DFT results

Task: estimate the DFT-PBEsol result for Ag2HgSiOTe2Se (Cm, no. 8) (remark: doubtful: the gap is so narrow that the bands may be inverted).
Answer: conduction-band effective mass 0.11 m_e

Task: estimate the DFT-HSE06 result for Ca4BiSb3O14 (C2/m, no. 12).
Answer: mixing energy relative to Ca2Bi2O7 and Ca2Sb2O7 in the Imma structure 10.62 meV atom⁻¹

Task: estimate the DFT-r2SCAN result for Co substituting for Mn (site 4 of 4) in HfTa3Mn8 (P3m1) (12.5% Co) (remark: doubtful: the cells may be in different spin or electronic states, so their differences needn't come from the stated change).
Answer: D(E) averaged from about 0.4 eV below to about 0.4 eV above EF 0.761 states/eV per atom, spin polarization P close to the Fermi level 20.53 % and total magnetic moment per cell 11.88 μB

Task: estimate the DFT-PBEsol result for Y4AgAl3 (P4/mmm).
Answer: minimum optical phonon frequency ω_min at the Γ point (imaginary modes negative) 65.73 cm⁻¹

Q: What does DFT-HSE06 give for the Y2Rh2Zn (0 1 0) surface (Immm, no. 71) (8.7 Å film) (remark: doubtful: it includes the strain energy of another functional's geometry)?
A: The surface energy σ is 1.45 J m⁻².

Task: estimate the rev-vdW-DF2 result for TaBSe (R-3m, no. 166).
Answer: D(E) averaged from about 0.2 eV below to about 0.2 eV above EF 0.198 states/eV per atom

Q: What does DFT-r2SCAN give for niobium substituting for tantalum in TaRhSi (Pnma, no. 62) (1 in 8)?
A: The ΔE_sub is -0.15 eV.

Task: estimate the DFT (LDA) result for the ordered Cd0.25Zn0.75S (11-20) surface (R3m, no. 160) (9.6 Å film) (remark: doubtful: it includes the strain energy of another functional's geometry).
Answer: surface energy σ 0.52 J m⁻²

Q: What does DFT-r2SCAN give for a neutral Co vacancy (site 2 of 4) in Fe8Co7Ni (I4/mmm) (32-atom cell)?
A: The D(E) averaged from about 0.4 eV below to about 0.4 eV above EF is 0.551 states/eV per atom, the spin polarization P close to the Fermi level is -51.61 %, the total magnetic moment per cell is 73.61 μB and the largest atomic spin magnetic moment is 3.173 μB.

Task: estimate the r2SCAN+SOC result for neutral antisite titanium on the aluminum sublattice in Ti2MoAlC2 (P63mc, no. 186) (48-atom cell, from the pure elements) (remark: doubtful: it includes the strain energy of another functional's geometry).
Answer: energy of formation 0.90 eV

Task: estimate the DFT-HSE06 result for a neutral hydrogen interstitial defect in Ca3Mg7In4 (P-1, no. 2) (28-atom cell, from the pure elements) (remark: doubtful: it includes the strain energy of another functional's geometry).
Answer: energy of formation 0.19 eV

Task: estimate the DFT-r2SCAN result for Rb4Zn2PbSn (Amm2, no. 38).
Answer: calculated max. energy gap near EF 0.636 eV and calculated energy gap between occupied and unoccupied states 0.636 eV

Q: What does DFT-PBEsol give for hafnium substituting for gadolinium in hexagonal gadolinium(III) oxide (1 in 12)?
A: The a is 3.687 angstrom, the c is 5.822 angstrom, the average nearest-neighbor distance at the 7-coordinate dopant site is 2.201 angstrom and the ΔV/V (per-atom volumes) is -1.049 %.

Q: What does DFT-r2SCAN give for the V2HfMoO8 (1 0 0) surface (Cmm2, no. 35) (9.8 Å film)?
A: The calculated E_gap is 0.00 eV.

Q: What does DFT (LDA) give for the FeIr2Rh (1 0 0) surface (I4/mmm, no. 139) (5.7 Å film) (remark: doubtful: it includes the strain energy of another functional's geometry)?
A: The surface energy σ is 3.54 J m⁻².

Task: estimate the DFT-PBEsol result for a neutral missing hydrogen atom (6-fold site) in a sheet of LaH2Cl (72-atom cell).
Answer: total magnetic moment per cell 1 μB and largest atomic spin magnetic moment 0.058 μB

Task: estimate the DFT-PBEsol result for Ni2AlSiGe2 (P1, no. 1).
Answer: formation energy -0.40 eV/atom

When SiO2 (amorphous, glass) is measured, the formation enthalpy is -903.49 kJ/mol.
Q: What does SCAN+rVV10 give for SiO2 (silicon dioxide) (C2/m, no. 12) (remark: doubtful: it includes the strain energy of another functional's geometry)?
A: The formation energy is -3.07 eV/atom.

Task: estimate the r2SCAN+SOC result for a neutral missing palladium atom (5-fold site) in Ba2CaPd3Bi4 (P-4m2, no. 115) (30-atom cell, from the pure elements) (remark: doubtful: it includes the strain energy of another functional's geometry).
Answer: energy of formation 0.72 eV

Task: estimate the DFT-r2SCAN result for CrIr7 (Fm-3m, no. 225).
Answer: D(E) averaged from about 0.4 eV below to about 0.4 eV above EF 0.797 states/eV per atom, spin polarization P close to the Fermi level 16.31 % and largest atomic spin magnetic moment 2.744 μB

Task: estimate the rev-vdW-DF2 result for In2PSb (P3m1).
Answer: D(E) averaged from about 0.4 eV below to about 0.4 eV above EF 0.081 states/eV per atom

Q: What does DFT-r2SCAN give for neutral antisite tungsten on the molybdenum sublattice in ordered Ta3W0.5Mo0.5 (I4/mmm, no. 139) (32-atom cell)?
A: The D(E) averaged from about 0.4 eV below to about 0.4 eV above EF is 1.042 states/eV per atom.

Task: estimate the DFT-PBEsol result for a neutral missing zinc atom in Ir2Zn2Ga (P4/mbm, no. 127) (30-atom cell).
Answer: D(E) averaged from about 0.4 eV below to about 0.4 eV above EF 0.219 states/eV per atom

Task: estimate the optB88-vdW result for Ca2Rh2In7Sn (Cm, no. 8) (far pair) (remark: doubtful: it includes the strain energy of another functional's geometry).
Answer: pair interaction energy (negative = attractive) 0.035 eV

Q: What does DFT-r2SCAN give for strontium substituting for lanthanum in double perovskite MgLa2ZrO6 (1 in 8)?
A: The total magnetic moment per cell is 1 μB and the largest atomic spin magnetic moment is 0.066 μB.

Task: estimate the r2SCAN+rVV10 result for the RuNi2Ga3 (1 1 0) surface (P4/mmm, no. 123) (8.5 Å film).
Answer: surface energy σ 1.64 J m⁻²

Q: What does MACE-MPA-0 (machine-learned potential) give for the MgLaIrSi2 (1 0 0) surface (I-4m2, no. 119) (8.2 Å film)?
A: The surface energy σ is 1.21 J m⁻².

Task: estimate the DFT (LDA) result for the ordered TlCl0.6Br0.4 (0 1 0) surface (C2/m, no. 12) (8.8 Å film).
Answer: ionization potential 5.66 eV

Measurements on TeO2 (P41212) find a band gap of 3.58 eV (powder, 295 K, diffuse reflectance).
Task: estimate the DFT-HSE06 result for TeO2 (Fdd2).
Answer: calculated E_gap 4.48 eV

Task: estimate the DFT-r2SCAN result for PdCoSb4 (P21/c).
Answer: density 8.358 g/cm^3, average nearest-neighbor distance ⟨dNN⟩ 2.545 angstrom, a 6.380 angstrom, lattice constant b 6.402 angstrom, c 6.354 angstrom and lattice parameter β (conventional cell) 92.70 deg

Task: estimate the MS-PBEl result for TaIrCu4 (F-43m).
Answer: D(E) averaged from about 0.4 eV below to about 0.4 eV above EF 0.354 states/eV per atom

Task: estimate the DFT-HSE06 result for the CsSrBi (1 0 1) surface (P4/nmm, no. 129) (9.6 Å film).
Answer: calculated E_gap 1.19 eV